With DFT-r2SCAN, we obtain for LaMg4Zn2 (Cmmm) a unscreened plasma energy of free electrons of 4.97 eV, a least unscreened plasma energy over polarisations of 4.30 eV, a lowest plasmon of 11.50 eV, a plasmonic quality −ε1/ε2 at 633 nm of 0.58, a sunlight absorbed by an opaque piece of 30 % and a daylight through a 10 nm film of 23 %.

Calculations on BaAg₃Sb₂ (P-3m1, trigonal) with r²SCAN+rVV10 yield a unscreened plasma energy of free electrons of 3.37 eV, a least unscreened plasma energy over polarisations of 2.90 eV, a lowest plasmon of 11.31 eV, a sunlight absorbed by an opaque piece of 57 %, a daylight through a 10 nm film of 37 % and a width of hyperbolic range of 0.09 eV.

Calculations on Mg₄InSn₃ (Pmmm, orthorhombic) with DFT-r2SCAN yield a unscreened plasma energy of free electrons of 8.74 eV, a least unscreened plasma energy over polarisations of 7.77 eV, a lowest plasmon of 12.54 eV, a plasmonic quality −ε1/ε2 at 633 nm of 0.57, a sunlight absorbed by an opaque piece of 19 % and a daylight through a 10 nm film of 17 %.

Calculations on GdCo₃B₂ (P6/mmm, hexagonal) with DFT-r2SCAN yield a unscreened plasma energy of free electrons of 3.05 eV, a lowest plasmon of 13.80 eV, a sunlight absorbed by an opaque piece of 45 %, a daylight through a 10 nm film of 24 % and a mean interband ε2 from 800 to 2500 nm of 34.

With r²SCAN+rVV10, we obtain for Ba₂Rh₂Sb (C2/c, monoclinic) a unscreened plasma energy of free electrons of 1.63 eV, a least unscreened plasma energy over polarisations of 1.29 eV, a lowest plasmon of 10.82 eV, a sunlight absorbed by an opaque piece of 49 %, a daylight through a 10 nm film of 28 % and a width of hyperbolic range of 0.00 eV.

With DFT-r2SCAN, we obtain for Ni5SiSb (P4/mmm) a unscreened plasma energy of free electrons of 3.76 eV, a lowest plasmon of 18.40 eV, a plasmonic quality −ε1/ε2 at 633 nm of 0.43, a sunlight absorbed by an opaque piece of 40 %, a daylight through a 10 nm film of 31 % and a width of hyperbolic range of 0.00 eV.

With DFT-r2SCAN, we obtain for CuGaAl₄ (C2/m, monoclinic) a unscreened plasma energy of free electrons of 9.57 eV, a least unscreened plasma energy over polarisations of 8.94 eV, a lowest plasmon of 15.58 eV, a plasmonic quality −ε1/ε2 at 633 nm of 1.2, a sunlight absorbed by an opaque piece of 14 % and a daylight through a 10 nm film of 9 %.

With DFT-r2SCAN, we obtain for La₂Au₅Al₃ (Ibam, orthorhombic) a unscreened plasma energy of free electrons of 3.24 eV, a least unscreened plasma energy over polarisations of 2.70 eV, a lowest plasmon of 11.00 eV, a plasmonic quality −ε1/ε2 at 633 nm of 0.78, a sunlight absorbed by an opaque piece of 33 % and a daylight through a 10 nm film of 37 %.

With DFT-r2SCAN, we obtain for indium (P6₃/mmc, hexagonal) a unscreened plasma energy of free electrons of 9.35 eV, a least unscreened plasma energy over polarisations of 9.07 eV, a lowest plasmon of 11.11 eV, a plasmonic quality −ε1/ε2 at 633 nm of 3.4, a sunlight absorbed by an opaque piece of 9 % and a daylight through a 10 nm film of 15 %. In the lab, In (I4/mmm) shows a plasma energy of 10.9 eV (unrestricted Drude plus two-Lorentz fit).

Calculations on Y₂Au₄Al₃ (Cmce, orthorhombic) with DFT-r2SCAN yield a unscreened plasma energy of free electrons of 3.27 eV, a least unscreened plasma energy over polarisations of 2.42 eV, a lowest plasmon of 13.21 eV, a plasmonic quality −ε1/ε2 at 633 nm of 0.65, a sunlight absorbed by an opaque piece of 35 % and a daylight through a 10 nm film of 31 %.

With DFT-r2SCAN, we obtain for Mg4Pd2In5 (P2/m) a unscreened plasma energy of free electrons of 5.97 eV, a least unscreened plasma energy over polarisations of 5.00 eV, a lowest plasmon of 10.92 eV, a plasmonic quality −ε1/ε2 at 633 nm of 1.5, a sunlight absorbed by an opaque piece of 18 % and a daylight through a 10 nm film of 19 %.

Calculations on TbCo₄B (P6/mmm, hexagonal) with DFT-r2SCAN yield a unscreened plasma energy of free electrons of 3.24 eV, a least unscreened plasma energy over polarisations of 2.75 eV, a lowest plasmon of 15.51 eV, a plasmonic quality −ε1/ε2 at 633 nm of 0.25, a sunlight absorbed by an opaque piece of 38 % and a daylight through a 10 nm film of 22 %.

With DFT-r2SCAN, we obtain for RhIrGa₂ (P4/mmm, tetragonal) a unscreened plasma energy of free electrons of 5.21 eV, a lowest plasmon of 19.78 eV, a sunlight absorbed by an opaque piece of 46 %, a daylight through a 10 nm film of 27 %, a width of hyperbolic range of 0.00 eV and a mean interband ε2 from 800 to 2500 nm of 21.

Calculations on CaPtSi₃ (I4mm, tetragonal) with DFT-r2SCAN yield a unscreened plasma energy of free electrons of 4.82 eV, a least unscreened plasma energy over polarisations of 4.28 eV, a lowest plasmon of 16.84 eV, a plasmonic quality −ε1/ε2 at 633 nm of 0.19, a sunlight absorbed by an opaque piece of 42 % and a daylight through a 10 nm film of 34 %.

Calculations on Hf₂InN (R3m, rhombohedral) with DFT-r2SCAN yield a unscreened plasma energy of free electrons of 4.07 eV, a least unscreened plasma energy over polarisations of 3.17 eV, a lowest plasmon of 14.41 eV, a sunlight absorbed by an opaque piece of 47 %, a daylight through a 10 nm film of 24 % and a width of hyperbolic range of 0.00 eV.

With DFT-r2SCAN, we obtain for BaPdGa₄ (Pmma, orthorhombic) a unscreened plasma energy of free electrons of 4.45 eV, a least unscreened plasma energy over polarisations of 3.91 eV, a lowest plasmon of 12.12 eV, a plasmonic quality −ε1/ε2 at 633 nm of 0.08, a sunlight absorbed by an opaque piece of 39 % and a daylight through a 10 nm film of 19 %.

Calculations on LaZn2 (Imma) with DFT-r2SCAN yield a unscreened plasma energy of free electrons of 3.73 eV, a lowest plasmon of 12.23 eV, a plasmonic quality −ε1/ε2 at 633 nm of 0.16, a sunlight absorbed by an opaque piece of 37 %, a daylight through a 10 nm film of 20 % and a width of hyperbolic range of 0.00 eV.

With DFT-r2SCAN, we obtain for Hf₂NbZn (P4/mmm, tetragonal) a unscreened plasma energy of free electrons of 5.09 eV, a least unscreened plasma energy over polarisations of 3.64 eV, a lowest plasmon of 18.13 eV, a sunlight absorbed by an opaque piece of 40 %, a daylight through a 10 nm film of 29 % and a width of hyperbolic range of 0.00 eV.

Calculations on LiPdPt₆ (Fm-3m, cubic) with DFT-r2SCAN yield a unscreened plasma energy of free electrons of 6.45 eV, a plasmonic quality −ε1/ε2 at 633 nm of 1.1, a sunlight absorbed by an opaque piece of 21 %, a daylight through a 10 nm film of 19 % and a mean interband ε2 from 800 to 2500 nm of 59.

Calculations on Mg5In2Sn (I4/mmm) with DFT-r2SCAN yield a unscreened plasma energy of free electrons of 7.29 eV, a least unscreened plasma energy over polarisations of 6.66 eV, a lowest plasmon of 11.90 eV, a plasmonic quality −ε1/ε2 at 633 nm of 0.96, a sunlight absorbed by an opaque piece of 20 % and a daylight through a 10 nm film of 14 %.

Calculations on MgRh₂Al₃ (Cmcm, orthorhombic) with DFT-r2SCAN yield a unscreened plasma energy of free electrons of 6.18 eV, a least unscreened plasma energy over polarisations of 5.28 eV, a lowest plasmon of 16.75 eV, a plasmonic quality −ε1/ε2 at 633 nm of 0.69, a sunlight absorbed by an opaque piece of 38 % and a daylight through a 10 nm film of 56 %.

Calculations on TaWMo2 (P4/mmm) with DFT-r2SCAN yield a unscreened plasma energy of free electrons of 7.41 eV, a lowest plasmon of 11.98 eV, a plasmonic quality −ε1/ε2 at 633 nm of 0.13, a sunlight absorbed by an opaque piece of 36 %, a daylight through a 10 nm film of 21 % and a width of hyperbolic range of 0.00 eV.

With DFT-r2SCAN, we obtain for Nb₄C₃N (P2/c, monoclinic) a unscreened plasma energy of free electrons of 5.16 eV, a least unscreened plasma energy over polarisations of 4.64 eV, a lowest plasmon of 18.11 eV, a plasmonic quality −ε1/ε2 at 633 nm of 0.92, a sunlight absorbed by an opaque piece of 34 % and a daylight through a 10 nm film of 36 %.

Calculations on Ca3Pd4Sn2P2 (P-3m1) with DFT-r2SCAN yield a unscreened plasma energy of free electrons of 3.86 eV, a least unscreened plasma energy over polarisations of 0.91 eV, a lowest plasmon of 1.43 eV, a width of clear window above plasmon of 0.00 eV, a sunlight absorbed by an opaque piece of 50 % and a daylight through a 10 nm film of 19 %.